First-principles data

At the LDA level, rhombohedral Rb2K2CdBi2 (space group R-3m, rhombohedral) shows a theoretical smallest valence-to-conduction band gap at the same k-point of 0.388 eV.

At the evGW0@r2SCAN level, orthorhombic Li2HgGeS2Se2 (space group Fmm2, orthorhombic) ((001) plane strained biaxially by +2%) shows a theoretical smallest valence-to-conduction band gap at the same k-point of 2.561 eV.

According to rev-vdW-DF2, C2F6Se (space group P21/m) (at 3 GPa) has a theoretical smallest valence-to-conduction band gap at the same k-point of 2.729 eV.

When MgTe (F-43m) is measured, the band gap is 3.5 eV (quoted in the Experimental column of Table 1). At the HSE06+D3 level, zinc blende MgTe shows a theoretical smallest valence-to-conduction band gap at the same k-point of 3.342 eV and a ΔE (vs. P-3m1 phase) of -71.55 meV/atom.

At the HLE17 level, monoclinic FeSbTe (space group P21/c, monoclinic) (uniaxial strain ε = +2.25% along [100]) shows a theoretical smallest valence-to-conduction band gap at the same k-point of 0.364 eV.

In the lab, HgS (P3221) shows a band gap of 2.1 eV (cinnabar (alpha), direct). At the r²SCAN level, cinnabar (HgS) shows a theoretical smallest valence-to-conduction band gap at the same k-point of 1.656 eV.

At the evGW@r2SCAN level, monoclinic K4CuAgSbBi (space group Cm, monoclinic) (uniaxial strain ε = +0.5% along [001]) shows a theoretical smallest valence-to-conduction band gap at the same k-point of 2.215 eV.

At the SCAN+rVV10 level, F (space group Cmce) (at 6 GPa) shows a theoretical smallest valence-to-conduction band gap at the same k-point of 3.788 eV.